Lattice constant a, by material and method

### α-Si3N4 (P31c)
| source | value | notes |
|---|---|---|
| LDA | 7.724 Å | calculated |
| r²SCAN | 7.752 Å | calculated |
| GGA-PBE | 7.812 Å | calculated |
| GGA-PBEsol | 7.774 Å | calculated |
| HSE06 | 7.742 Å | calculated |
| expt. | 7.748 Å | hexagonal, 298 K, hexagonal form with the longer c axis |

### Ba2La2NiTe2O12 (R-3)
| source | value | notes |
|---|---|---|
| r²SCAN | 5.695 Å | calculated |
| expt. | 5.681 Å | 295 K, powder X-ray diffraction |
| expt. | 5.668 Å | 12 K, powder neutron diffraction |

### CdP2 (I4122)
| source | value | notes |
|---|---|---|
| r²SCAN | 7.75 Å | calculated |
| GGA-PBEsol | 7.659 Å | calculated |
| expt. | 7.683 Å | X-ray diffraction |

### Ni3In2Se2 shandite
| source | value | notes |
|---|---|---|
| r²SCAN | 5.418 Å | calculated |
| GGA-PBEsol | 5.349 Å | calculated |
| expt. | 5.43 Å | 295 K, powder XRD |
| expt. | 5.416 Å | powder X-ray diffraction |
| expt. | 5.42 Å | powder XRD |
| expt. | 5.414 Å | 293 K, X-ray diffraction |

### LaMn2Ni3 (P6/mmm)
| source | value | notes |
|---|---|---|
| GGA-PBEsol | 5.094 Å | calculated |
| expt. | 5.174 Å | CaCu5 type, powder, nominal composition, neutron diffraction |

### 6R-CaGe2 (R-3m)
| source | value | notes |
|---|---|---|
| r²SCAN | 4.004 Å | calculated |
| GGA-PBEsol | 3.991 Å | calculated |
| GGA-PBE | 4.053 Å | calculated |
| expt. | 3.99 Å | 6-layer polytype, powder, X-ray diffraction |
| expt. | 3.949 Å | C12 |

### L12 TiPt3
| source | value | notes |
|---|---|---|
| r²SCAN | 3.921 Å | calculated |
| GGA-PBE | 3.946 Å | calculated |
| GGA-PBEsol | 3.898 Å | calculated |
| expt. | 3.898 Å | L1_2, 298 K |
| expt. | 3.916 Å | L1_2 |

### 75R-SiC (R3m)
| source | value | notes |
|---|---|---|
| r²SCAN | 3.078 Å | calculated |
| expt. | 3.08 Å | 87R |
| expt. | 3.073 Å | 84R |
| expt. | 3.079 Å | 84R |

### antiperovskite Co4N
| source | value | notes |
|---|---|---|
| GGA-PBE | 3.721 Å | calculated |
| r²SCAN | 3.705 Å | calculated |
| GGA-PBEsol | 3.669 Å | calculated |
| expt. | 3.738 Å | - |

### Sr2CuO2I2 (I4/mmm)
| source | value | notes |
|---|---|---|
| PBE+D3(BJ) | 4.034 Å | calculated |
| expt. | 4.03 Å | powder |

### cristobalite-type BAsO4 (I-4)
| source | value | notes |
|---|---|---|
| GGA-PBEsol | 4.523 Å | calculated |
| r²SCAN | 4.495 Å | calculated |
| GGA-PBE | 4.588 Å | calculated |
| expt. | 4.466 Å | diffraction |

### K4W2OCl10 (I4/mmm)
| source | value | notes |
|---|---|---|
| r²SCAN | 7.044 Å | calculated |
| expt. | 7.132 Å | diffraction |

### DyCr6Ge6 (P6/mmm)
| source | value | notes |
|---|---|---|
| GGA-PBE | 5.106 Å | calculated |
| expt. | 5.164 Å | polycrystal, powder X-ray diffraction |
| expt. | 5.159 Å | neutron diffraction |

### PbSb2Te4 (R-3m)
| source | value | notes |
|---|---|---|
| rev-vdW-DF2 | 4.393 Å | calculated |
| r2SCAN+rVV10 | 4.367 Å | calculated |
| expt. | 4.35 Å | X-ray diffraction |
| expt. | 4.351 Å | trigonal |

### HCoO2 (R-3m)
| source | value | notes |
|---|---|---|
| r²SCAN | 2.848 Å | calculated |
| expt. | 2.855 Å | NaHF2 type, X-ray powder diffraction |
| expt. | 2.85 Å | trigonal |
| expt. | 2.849 Å | heterogenite |

### B2 ZnY (Pm-3m)
| source | value | notes |
|---|---|---|
| r²SCAN | 3.566 Å | calculated |
| GGA-PBEsol | 3.52 Å | calculated |
| GGA-PBE | 3.578 Å | calculated |
| expt. | 3.577 Å | - |
| expt. | 3.56 Å | diffraction |
| expt. | 3.558 Å | β' (ordered beta-brass type), single crystal, 4.2 K, X-ray diffraction |
| expt. | 3.578 Å | diffraction |